cubic GeS (germanium(II) sulfide) (F4̄3m) (at 2 gigapascals) was studied in MACE-MPA-0 (machine-learned potential), where its volume equals 28 Å³/atom. Experiment gives GeS (Pnma) at ambient pressure a volume of 20.48 Å³/atom (diffraction).
C15 SrIr₂ was studied in PET-OMat-S (machine-learned potential), where its volume equals 19 Å³/atom.
Within PET-MAD-S 1.6 (machine-learned potential), HfMo5N6 (P-6m2) is found to have a formation energy of -0.5 eV/atom.
rhombohedral HgPbSTe (R3m) was studied in LDA (remark: without LO-TO splitting), where its highest zone-center phonon frequency equals 185 cm-1.
rhombohedral Ge₂BiSbTe₅ (R3m) (-1.5% biaxial strain parallel to (0001)) was studied in LDA, where its volume equals 29 Å³/atom.
Within optB88-vdW, Cu4InGa3O8 (P-3m1) (+2% biaxial strain in the (10-10) plane) is found to have a mean electron effective mass of 0.47 m_e.
Within PBE, monoclinic Na₂In₂S₃ (C2/m) (+1.6% biaxial strain parallel to (010)) is found to have a volume of 26 Å³/atom.
Pd3IrPt2Ge3 (Pm) (+3% biaxial strain in the (010) plane, other dimensions held) was studied in PBEsol (remark: doubtful), where its energy relative to the unstrained cell equals 33.27 meV/atom.
A sheet of TiOCl (titanium(III) oxide chloride) (in the unit cell of VOCl) was studied in r2SCAN, where its work function equals 5.2 eV.
Within PBE, brunogeierite (GeFe₂O₄) is found to have a lattice constant a of 8.453 Å, a density of 5.461 g/cm³, a mean distance to the nearest neighbour of 1.897 Å, a shortest distance from O to its first shell of neighbours of 1.804 Å and a longest distance from O to its first shell of neighbours of 1.804 Å. In the lab, GeFe2O4 (Fd-3m) shows a = 8.411 Å (spinel, normal spinel) and a density of 5.55 g/cm³ (spinel).
AlCNi3 (Pm-3m) was studied in PBEsol, where its density equals 6.883 g/cm³, its mean distance to the nearest neighbour equals 2.019 Å, its lattice constant a equals 3.730 Å and its mean distance from the Al site to its 12 nearest neighbours equals 2.637 Å.
cubic GdRu₂ (Fd3̄m) (-2.4% biaxial strain parallel to (001)) was studied in WC, where its net magnetic moment equals 2.2 μB/atom. As measured, unstrained GdRu2 (phase not stated) has a saturation moment per atom of 2.12 μB.
Sc2In (P63/mmc) (-3.6% biaxial strain in the (10-10) plane) was studied in r2SCAN, where its calculated band gap equals 0.0 eV.
Within PBEsol, a sheet of Pt₃TeS₂Se₃ is found to have an electron affinity of 4.3 eV.
Within r2SCAN, trigonal TiNb₂MoN₄ (P3m1) (+0.5% biaxial strain parallel to (112̄0)) is found to have a lattice constant a of 2.916 Å, a lattice constant c of 11.39 Å, a density of 7.672 g/cm³, a mean distance to the nearest neighbour of 2.181 Å, a shortest distance from Ti to its first shell of neighbours of 2.156 Å and a longest distance from Ti to its first shell of neighbours of 2.181 Å.
tetragonal Ti₂GaAl (P4/mmm) ([110] axis strained uniaxially by +4.5%) was studied in MACE-MPA-0 (machine-learned potential), where its volume equals 16 Å³/atom.
Within HSE06@PBE, a sheet of Mo₂SeS₃ (remark: doubtful) is found to have an ionization energy of 5.7 eV.
ilmenite-type magnesium metagermanate (in the unit cell of MgTiO₃) was studied in rigid-ion Morse (force field), where its bulk modulus equals 133 GPa. Measurements on unstrained MgGeO3 (ilmenite, R-3) find a bulk modulus of 195 GPa.
orthorhombic Pb₃ZrTi₂O₉ (Pmm2) (-0.8% biaxial strain parallel to (001)) was studied in optB88-vdW, where its calculated band gap equals 2.2 eV.
monoclinic WMo₇ (P2/m) (+0.8% biaxial strain parallel to (100)) was studied in MACE-MPA-0 (machine-learned potential), where its energy relative to the unstrained cell equals 2.468 meV/atom and its mean in-plane stress, positive in tension equals 3.102 GPa.
hexagonal GeSiO₄ (P6₃) (at 3 gigapascals) was studied in PBEsol, where its calculated band gap equals 4.3 eV.
Within r2SCAN, spinel MgTi₂O₄ (at 5 gigapascals) is found to have a volume of 11 Å³/atom.
Within r2SCAN, orthorhombic GeSi₂O₆ (C222) (at 6 gigapascals) is found to have a calculated band gap of 5.4 eV.
tetragonal HfGeN₂ (P4/mmm) was studied in r2SCAN, where its density of states within about 0.2 eV of the Fermi level equals 0.325 states/eV per atom and its mean Fermi velocity equals 7.301 10⁵ m/s.